compound & symmetry & case & observed & method & remark & result \\
\hline
NaO3 & #44 & (0 1 0) slab, 13.5 Å slab & - & DFT-LDA & doubtful: it includes the strain energy of another functional's geometry & surface energy 0.69 J m-2 \\
Co4Se4BrCl3 & P1 & - & - & rVV10 & doubtful: it relaxed to a cell whose proportions differ from the given one's by over 8% & effective mass of electrons 0.65 mₑ \\
Ti3TaRu3Co & #99 & neutral Ru vacancy (next to 1 Co, 5 Ru, 4 Ta and 4 Ti), supercell of 32 atoms & - & r2SCAN meta-GGA & - & average outward displacement of the defect's nearest neighbors -0.034 Å; maximum atomic displacement in the host lattice 0.071 Å \\
WCrB2 & #109 & (1 1 0) slab, 5.3 Å slab & - & r2SCAN meta-GGA & - & surface energy 2.90 J m-2 \\
Ca2NiSn2 & #12 & substitutional Al impurity at the Sn site (9-fold site), on 1 of 12 sublattice sites & - & vdW-DF-cx & - & density of states N(E) averaged over approximately EF ± 0.4 eV 0.576 states/eV per atom \\
TaFeGe & #189 & substitutional Al impurity at the Ge site (next to 6 Fe and 3 Ta), 11.1% Al substitution & - & HSEsol & doubtful: the cells may be in different spin or electronic states, so their differences needn't come from the stated change & density of states N(E) averaged over approximately EF ± 0.4 eV 0.517 states/eV per atom; total spin moment per cell 19.48 μB \\
Pb3CdSn2S6 & P-1 & neutral Cd-on-Sn antisite, 36-atom cell, from the pure elements & - & SG4 & doubtful: it includes the strain energy of another functional's geometry & E_form 0.03 eV \\
RhNi3Ge4 & Pm & neutral Ge vacancy (site 1 of 4), 32-atom cell, from the pure elements & - & r2SCAN+rVV10 & - & E_form 2.52 eV \\
TaW4MoN6 & #156 & neutral W vacancy (site 1 of 4), supercell of 48 atoms & - & r2SCAN meta-GGA & - & average outward displacement of the defect's nearest neighbors 0.030 Å; maximum atomic displacement in the host lattice 0.261 Å \\
YSc2Al & #123 & substitutional La impurity at the Y site, on 1 of 8 sublattice sites & - & GGA-PBEsol & - & density of states N(E) averaged over approximately EF ± 0.4 eV 1.184 states/eV per atom \\
RbMgSb & #129 & (1 0 0) slab, 17.0 Å slab & - & r2SCAN+D3(BJ) & doubtful: it includes the strain energy of another functional's geometry & surface energy 0.54 J m-2 \\
RbC3O3 & C2/m & neutral He interstitial, 28-atom cell & - & LAK & - & optical transition energy (median) 1.751 eV \\
EuCuGa3 & I4mm & (100) surface, 6.3 Å film & - & r2SCAN meta-GGA & not the ground state & E_vac − EF 3.87 eV \\
Cs2Sb & #62 & - & volume 46.27 Å³/atom (diffraction) & r2SCAN+D3(BJ)-ATM & - & V/N 48.1 Å³ per atom \\
Ba3Au4Cu2 & #12 & - & - & r2SCAN+SOC & - & density of states N(E) averaged over approximately EF ± 0.2 eV 0.382 states/eV per atom \\
Au6In5Bi & R32 & - & - & GGA-PBEsol & - & formation energy -0.20 eV/atom \\